Compound, Symmetry, System, Method, Result, measured
zirconium nickel arsenide (ZrNi4As2), #136, -, PBEsol, cell volume per atom 13 Å³/atom, -
(110)-oriented intermetallic RhCo4 surface, #87, film 11.9 angstroms in thickness, PBEsol, surface energy σ 2.9 J/m^2, -
(11-20)-oriented ordered Mg0.5Zn0.5O surface, #160, film 9.8 angstroms in thickness, PBE, CBM depth below vacuum 3.7 eV, -
chalcopyrite AgGaS2, I-42d, -, PET-OMat-S (machine-learned potential), cell volume per atom 22 Å³/atom, volume 21.15 Å³/atom (diffraction)